{"compound": "tetragonal ordered InAs0.25Sb0.75", "space_group": "I-42m", "method": "hybrid DFT (HSE06)", "calculated maximum gap around the Fermi energy [eV]": 0.207, "calculated E_gap (HOMO-LUMO) [eV]": 0.207}
{"compound": "PbB2Se4", "space_group": "I422", "system": "(100) surface, 11.1 Å film", "method": "r²SCAN+rVV10", "CBM depth below vacuum [eV]": 3.86}
{"compound": "ZnAl3", "space_group": "C2/m", "method": "hybrid DFT (HSE06)", "calculated energy band gap [eV]": 0.00}
{"compound": "hexagonal La5Sb3Br", "space_group": "P63/mcm", "method": "DFT (r2SCAN)", "lattice parameter a [Å]": 9.680, "length of lattice vector c [Å]": 6.808}
{"compound": "Sr2RhPtN", "space_group": "P4/mmm", "system": "P substituting for N, 1 in 6", "method": "vdW-DF", "remark": "doubtful: it includes the strain energy of another functional's geometry", "substitutional energy [eV]": 1.37}
{"compound": "tetragonal NiTiBaAs2(100) surface", "space_group": "I-4m2", "system": "12.0 Å thin film", "method": "DFT-PBEsol", "maximum local spin moment [μ_B]": 0.514}
{"compound": "BaTlSb", "space_group": "P63mc", "system": "(10-10) surface, 4.2 Å film", "method": "DFT (r2SCAN)", "remark": "doubtful: it includes the strain energy of another functional's geometry", "surface energy [J m⁻²]": 0.66}
{"compound": "LaRhAsF", "space_group": "P4/nmm", "system": "(101) surface, 10.9 Å film", "method": "r²SCAN+SOC", "DOS within ~0.2 eV of EF [states/eV per atom]": 0.308}
{"compound": "CaHfIr", "space_group": "P4/nmm", "system": "(100) surface, 11.2 Å film", "method": "hybrid DFT (HSE06)", "calculated energy band gap [eV]": 0.00}
{"compound": "AlInSe3", "system": "As_Se center (next to 3 Al) in a sheet, 8.33% As doping", "method": "DFT (r2SCAN)", "remark": "doubtful", "vacuum work function [eV]": 6.52}
{"compound": "monoclinic In3B2P2As3", "space_group": "Cm", "method": "hybrid DFT (HSE06)", "DOS within ~0.4 eV of EF [states/eV per atom]": 0.019}
{"compound": "cubic copper(I) tetracyanoborate", "space_group": "P-43m", "system": "Al_N center, sublattice concentration 1/16", "method": "PET-OMat-S (machine-learned potential)", "substitutional energy [eV]": 4.89}
{"compound": "LaSF", "space_group": "P4/nmm", "system": "Se substituting for S, 1 in 8", "experiment": "undoped LaSF (P4/nmm): optical gap = 2.8 eV (at an unstated temperature)", "method": "DFT (r2SCAN)", "calculated maximum gap around the Fermi energy [eV]": 1.840, "calculated E_gap (HOMO-LUMO) [eV]": 1.840}
{"compound": "monoclinic TaCsSBr4(100) surface", "space_group": "C2", "system": "16.9 Å thin film", "method": "SCAN+rVV10", "CBM depth below vacuum [eV]": 4.56}
{"compound": "orthorhombic BeGePAs", "space_group": "I212121", "system": "neutral V_P center, supercell of 64 atoms", "method": "hybrid DFT (HSE06)", "remark": "doubtful", "calculated maximum gap around the Fermi energy [eV]": 0.451}
{"compound": "Zn3Al2Se6", "space_group": "R3", "system": "Bi substituting for Se (site 1 of 4), 1 in 24", "method": "DSH", "remark": "doubtful: the k-mesh, or the interpolation on it, may be too coarse", "calculated maximum gap around the Fermi energy [eV]": 1.639}
{"compound": "orthorhombic Zn5Pd(010) surface", "space_group": "Amm2", "system": "5.6 Å thin film", "method": "DFT (r2SCAN)", "vacuum work function [eV]": 4.38}
{"compound": "tetragonal UGeTe", "space_group": "I4/mmm", "system": "Nb_U center, 10% Nb doping", "method": "DFT (LDA)", "DOS within ~0.4 eV of EF [states/eV per atom]": 1.983, "near-EF spin polarization [%]": 68.39, "net spin magnetisation per cell [μ_B]": 16.12, "maximum local spin moment [μ_B]": 1.643}
{"compound": "tetragonal Pt3Co4(100) surface", "space_group": "I4/mmm", "system": "6.6 Å thin film", "method": "EAM (force field)", "surface energy [J m⁻²]": 2.60}
{"compound": "delta-CuTi", "experiment": "volume = 14.08 Å³/atom (diffraction)", "method": "DFT-PBEsol", "mean atomic volume [Å3/atom]": 13.7}
{"compound": "HfPt2Si2", "space_group": "I4/mmm", "system": "(100) surface, 7.9 Å film", "method": "DFT-PBEsol", "vacuum work function [eV]": 4.81}
{"compound": "tetragonal AuCuCs2Cl2Br4(100) surface", "space_group": "I4/mmm", "system": "7.5 Å thin film", "method": "HSEsol", "remark": "doubtful: it includes the strain energy of another functional's geometry", "surface energy [J m⁻²]": 0.11}
{"compound": "tetragonal Al2Au4Mn", "space_group": "I4/mmm", "system": "Mg_Mn center, sublattice concentration 1/4", "method": "WC", "remark": "doubtful: it includes the strain energy of another functional's geometry", "substitutional energy [eV]": -0.67}
{"compound": "tetragonal AgCs2F4(001) surface", "space_group": "I4/mmm", "system": "14.4 Å thin film", "method": "hybrid DFT (HSE06)", "remark": "doubtful: it includes the strain energy of another functional's geometry", "surface energy [J m⁻²]": 0.11}
{"compound": "ScMnS2", "space_group": "P4/mmm", "method": "DFT (r2SCAN)", "mean atomic volume [Å3/atom]": 17.6}
{"compound": "HfPtCuIn", "space_group": "F-43m", "system": "(110) surface, 6.8 Å film", "method": "DFT (LDA)", "vacuum work function [eV]": 4.35}
{"compound": "hexagonal Bi2Ge3O9", "space_group": "P63/m", "system": "Ru_Ge center, sublattice concentration 1/6", "method": "hybrid DFT (HSE06)", "remark": "doubtful: it includes the strain energy of another functional's geometry", "substitutional energy [eV]": 3.52}
{"compound": "ZrS2Br2", "system": "Sb_S center (site 1 of 2) in a sheet, 8.33% Sb doping", "method": "DFT-PBEsol", "remark": "doubtful", "valence band maximum below the vacuum level [eV]": 5.40}
{"compound": "tetragonal IrFe8(110) surface", "space_group": "I4/mmm", "system": "12.1 Å thin film", "method": "N12", "remark": "doubtful: it includes the strain energy of another functional's geometry", "surface energy [J m⁻²]": 2.78}
{"compound": "K3LaF6", "space_group": "C2/m", "method": "DFT (r2SCAN)", "mean atomic volume [Å3/atom]": 20.4}
{"compound": "D019 InNi3", "system": "Cd_In center, sublattice concentration 1/6", "method": "rVV10", "remark": "doubtful: it includes the strain energy of another functional's geometry", "substitutional energy [eV]": 0.67}
{"compound": "monoclinic Sn2TeSe6", "space_group": "C2/m", "system": "ultrathin sheet, 2-layer", "method": "TASK", "calculated lowest direct band-gap energy E_dir [eV]": 1.479}